Compound & Space group & Case & Theory & Remark & Result & measured \\
\hline
rhombohedral Sc$_2$InAlO$_6$ & R3, #146 & at p = 6 GPa & AM05 & - & V/N 10.8 A^3/atom & - \\
triclinic Se$_5$S & P1, #1 & uniaxial strain ε = +1% along [001] & rev-vdW-DF2 & - & conduction-band effective mass 0.15 mₑ & - \\
tetragonal Mg$_2$HgZnO$_4$ & P4mm, #99 & strained +3.6% in shear between [110] and [001] & PBE & doubtful & D(E) averaged from about 0.2 eV below to about 0.2 eV above E$_F$ 0.034 states/eV per atom & - \\
L12 Ni$_3$Pt & Pm$\bar{3}$m, #221 & - & r2SCAN & - & D(E) averaged from about 0.2 eV below to about 0.2 eV above E$_F$ 1.232 states/eV per atom; Fermi velocity averaged over the Fermi surface 2.964 10⁵ m/s; degree of spin polarisation around E$_F$ -74.60 %; largest single-site spin moment (m$_{max}$) 0.949 μ_B & - \\
orthorhombic PtSi & Pnma & - & PBE & - & D(E) averaged from about 0.4 eV below to about 0.4 eV above E$_F$ 0.257 states/eV per atom & - \\
orthorhombic In$_4$Al$_2$P$_3$As$_3$ & Pmm2, #25 & - & PET-OMat-S (machine-learned potential) & - & lowest zone-center optical phonon frequency (negative if imaginary) 44.20 cm-1 & - \\
VW$_2$S$_5$Se & - & nanosheet & PBE & - & magnetic moment 0.06 μB per atom & - \\
spinel ZnGa$_2$O$_4$ & Fd$\bar{3}$m, #227 & uniaxial strain ε = +1% along [111] & HSE06@PBE & - & calculated minimum direct band gap 4.392 eV & - \\
Ca4Al6O13 & I-43m & -1% biaxial strain in the (001) plane & PBE & - & conduction-band effective mass 0.46 mₑ & - \\
trigonal Cd$_4$HgSe$_5$ & P3m1, #156 & ordered P3m1 structure with 10% unlike-atom pairs & r2SCAN & - & V/N 29.1 A^3/atom & - \\
orthorhombic ZrHf$_2$NbN$_4$ & Cmmm, #65 & - & TPSS & - & D(E) averaged from about 0.2 eV below to about 0.2 eV above E$_F$ 0.370 states/eV per atom & - \\
Bi2S3 & Pnma & +1% uniaxial strain along [010] & PBE+D3(BJ) & - & V/N 24.3 A^3/atom & unstrained Bi2S3 (Pnma): volume = 25.35 Å³/atom (diffraction) \\
orthorhombic Ru$_2$ClBr$_5$ & Amm2, #38 & - & PBEsol & - & calculated bandgap energy 0.00 eV & - \\
orthorhombic HfZrTi$_2$O$_8$ & Imm2, #44 & (001) plane strained biaxially by -0.8% & PBEsol & - & maximum distance from Hf to its first-shell neighbors 2.083 angstrom; out-of-plane strain ε$_⊥$ for the (001) orientation 0.530 % & - \\
cubic Sn$_3$N$_4$ & I$\bar{4}$3d, #220 & - & PET-MAD-S 1.6+D3(BJ) (machine-learned potential) & - & enthalpy of formation 0.15 eV per atom & - \\
tetragonal TiVFe$_2$ & P4/mmm, #123 & - & MACE-MPA-0 (machine-learned potential) & - & enthalpy of formation -0.27 eV per atom & - \\
rhombohedral Na$_2$HCl & R$\bar{3}$m, #166 & - & PBEsol+D3(BJ) & - & lowest zone-center optical phonon frequency (negative if imaginary) 150.3 cm-1 & - \\
TaVS5 & Pm & - & PET-MAD-S 1.6 (machine-learned potential) & without LO-TO splitting & highest-frequency Γ mode without LO–TO splitting 410 cm-1 & - \\
tetragonal Pb$_2$ZrTiO$_6$ & P4mm, #99 & (001) plane strained biaxially by +2.4% & PBEsol & - & V/N 13.6 A^3/atom & - \\
trigonal ZnSiN$_2$ & P3m1, #156 & - & r2SCAN & - & directional harmonic mean hole mass ⟨1/m$_h$*⟩⁻¹ 0.673 mₑ & - \\
Ti$_2$Cl$_3$Br$_3$ & - & nanosheet, ε$_{biax}$ = +0.5% in plane & PBEsol & doubtful & ionization potential (IP) 5.07 eV & - \\
HfTi4N5 & I4/m & - & r2SCAN & - & D(E) averaged from about 0.2 eV below to about 0.2 eV above E$_F$ 0.438 states/eV per atom & - \\
Li2Fe3TeO8 & P63mc & - & PBE & - & V/N 10.8 A^3/atom & - \\
hexagonal ZrTiSi$_2$ & P$\bar{6}$m2, #187 & - & PET-OMAD-S (machine-learned potential) & - & B$_0$ 123 GPa & - \\